MoCuAl (Imma) was studied in DFT (PBEsol), where its average volume per atom equals 13.3 A^3/atom.
Within HSE06 hybrid DFT, cubic Ba2HfZrO6 (barium hafnium zirconium oxide) (Fm-3m) is found to have an average volume per atom of 14.6 A^3/atom.
SiTe2 (I-42d) (-1.6% uniaxial strain along [001]) was studied in DFT (PBEsol), where its average volume per atom equals 32.4 A^3/atom.
tetragonal LaMnFeSi2 (lanthanum manganese iron silicide) (I-4m2) was studied in DFT (PBEsol), where its average volume per atom equals 16.2 A^3/atom.
Within r2SCAN meta-GGA, trigonal RbMoTeO6 (P312) (+0.5% strain applied along the [0001] axis) is found to have an average volume per atom of 17.0 A^3/atom.
Within r2SCAN+D3(BJ), rock salt MgSe is found to have an average volume per atom of 20.1 A^3/atom.
Within mBEEF, GeSi3 (P3m1) (+2.4% biaxial strain in the (0001) plane) (remark: doubtful: the cells may differ in a second way, such as a distortion that only some of them made, so their differences needn't come from the stated change) is found to have an average volume per atom of 21.2 A^3/atom.
tolovkite (IrSbS) was studied in r2SCAN meta-GGA, where its average volume per atom equals 18.7 A^3/atom. As measured, IrSbS (Pca21) has a volume of 18.23 Å³/atom (diffraction).